First-principles data

compound & symmetry & lab value & theory & volume [Å³/atom] \\
\hline
Nb₄O₅ & No. 65 & Nb4O5 (P42/nmc): volume 11.83 Å³/atom (diffraction) & DFT-r2SCAN & 12.3 \\
SrAl₂Sb₂O₇ & No. 155 & - & DFT-r2SCAN & 16.1 \\
V₄C₃ & No. 65 & - & DFT-r2SCAN & 9.9 \\
TaGa & P4/mmm & - & DFT-r2SCAN & 16.3 \\
Ba₄Te₂I₃ & No. 164 & - & DFT-r2SCAN & 46.9 \\
B33 titanium nickelide & - & TiNi (P21/m): volume 13.69 Å³/atom (diffraction) & DFT-r2SCAN & 13.5 \\
Lu₂Se & No. 194 & - & DFT-r2SCAN & 25.6 \\
antiperovskite Er₃AlC & - & - & DFT-r2SCAN & 22.2 \\
orthorhombic dichromium boride & - & Cr2B (I4/mcm): volume 9.67 Å³/atom (diffraction) & DFT-PBEsol & 9.1 \\
Sr2YO3 & Immm & - & DFT-r2SCAN & 15.8 \\
CaPtGa & No. 198 & CaPtGa (Pnma): volume 20.14 Å³/atom (diffraction) & DFT-r2SCAN & 23.3 \\
Sc₈CN₃ & No. 166 & - & DFT-r2SCAN & 16.3 \\
Nb₅Al₂C₃ & No. 166 & - & DFT-r2SCAN & 13.9 \\
K₂HfO₃ & No. 193 & - & DFT-r2SCAN & 15.1 \\
CaLa5Te8 & I-4 & - & DFT-r2SCAN & 32.7 \\
ZrTa₂N & No. 129 & - & DFT-r2SCAN & 15.4 \\